Simulation summary

Calculations on F6 Na1 Os1 in #166 with DFT (PBEsol) yield an orientationally averaged effective hole mass (harmonic average) of 5.181 m₀ and a largest on-site spin moment of 1.583 μ_B.
With HISS, we obtain for In1 La1 Sb2 Te6 in #44 (remark: doubtful) an average DOS within approximately ±0.2 eV of the Fermi level of 0.294 states/eV per atom.
Calculations on LaRu2SiAs in I4mm (at 4 GPa) with hybrid DFT (HSE06) (remark: without LO-TO splitting) yield a highest phonon wavenumber at q = 0 (without LO–TO splitting) of 389 1/cm.
With rev-vdW-DF2, we obtain for In1 Se4 Ta1 in #13 (-1% uniaxial strain parallel to [100]) an average DOS within approximately ±0.4 eV of the Fermi level of 0.221 states/eV per atom.
With BEEF-vdW, we obtain for ordered Mg$_{0.5}$Zn$_{0.5}$S in #122 a cell volume per atom of 21.8 Å³/atom.
Calculations on NaRhS2 in P-3m1 with PBEsol+DMFT yield a largest paramagnetic-state d-shell local moment at long times of 0.000 μ_B and a largest instantaneous d-shell moment m$_{inst}$ of 1.159 μ_B.
Calculations on Al4 Ca2 Ga3 Zn1 in #115 with HISS yield a cell volume per atom of 19.9 Å³/atom.
In experiments on unstrained MgTe (P63mc), the volume is 33.00 Å³/atom (diffraction). With DFT (LDA), we obtain for B3 MgTe (+2% uniaxial strain parallel to [001]) a cell volume per atom of 33.2 Å³/atom.
Calculations on Cu2ZnGeSeS3 in Cm with SevenNet-l3i5 (machine-learned potential) yield a compression modulus of 67 GPa.
With hybrid DFT (HSE06), we obtain for As2 Ir1 La1 in #166 an average DOS within approximately ±0.2 eV of the Fermi level of 0.042 states/eV per atom.
With DFT (r2SCAN), we obtain for Ni1 Sc2 Zn1 in #38 (keeping the Y$_{2}$NiZn lattice) a min. optical phonon freq. at Γ (imag. as negative) of 65.59 1/cm.
Calculations on Co1 Ge1 Ti1 in #194 (keeping the MnCoGe lattice) with HISS yield an average DOS within approximately ±0.2 eV of the Fermi level of 0.218 states/eV per atom, a DOS spin polarization near E$_{F}$ of -6.68 % and a largest on-site spin moment of 1.435 μ_B.
With DFT (r2SCAN), we obtain for Ac1 Li2 Na1 P2 in #164 (ε$_{biax}$ = -4.5% in the (0001) plane, all other strains zero) a min. optical phonon freq. at Γ (imag. as negative) of 112.1 1/cm, a mean high-frequency relative permittivity of 8.861 and a zero-frequency electronic refractive index (directional average) of 2.977.
With hybrid DFT (HSE06), we obtain for AlB2-type ScZn$_{2}$ an average DOS within approximately ±0.2 eV of the Fermi level of 0.471 states/eV per atom and an average Fermi velocity of 6.420 10⁵ m/s.
Calculations on Al1 Cd1 Li1 Te3 in #8 with DFT (r2SCAN) yield a crystallographic density D$_{x}$ of 4.622 g/cm^3, an avg. NN distance r$_{NN}$ of 2.662 Å, a cell length a of 14.85 Å, a length of lattice vector b of 4.409 Å, a c of 6.438 Å and a lattice angle β of the conventional cell of 115.5 degrees.
Experiment gives unstrained BP (F-43m) a volume of 11.68 Å³/atom (diffraction). With PET-OMAD-S (machine-learned potential), we obtain for wurtzite BP (under biaxial strain of +1.5% in the (11$\bar{2}$0) plane) a cell volume per atom of 11.9 Å³/atom.
Calculations on Zn2Sn2Bi3As in C2 with DFT (r2SCAN) yield a compression modulus of 44 GPa.
Calculations on Br2 Pb2 S1 in #166 with r2SCAN+rVV10 (remark: without LO-TO splitting) yield a highest phonon wavenumber at q = 0 (without LO–TO splitting) of 218 1/cm.
With DFT (r2SCAN), we obtain for SnPtGe in F-43m an electron-phonon coupling parameter of 0.550 and an electron mean free path λ (300 K) of 7.948 nm.
With mBEEF, we obtain for Ge1 O4 Sr2 in #40 an enthalpy of formation of -2.75 eV/atom.
With PET-MAD-S 1.6+D3(BJ) (machine-learned potential), we obtain for Br2 H1 La1 in #160 an elastic stiffness coefficient c$_{44}$ of 6.23 GPa and a Poisson's ratio (Voigt–Reuss–Hill average) of 0.253.
With SG4, we obtain for Ru1 Ta5 in #65 an enthalpy of formation of -0.17 eV/atom.
With SevenNet-0 (machine-learned potential), we obtain for Ba2SH2 in P-3m1 a min. optical phonon freq. at Γ (imag. as negative) of 58.29 1/cm.
With DFT (LDA), we obtain for Br4 Ca2 Cd1 I2 in #12 an average electron effective mass of 0.33 m₀.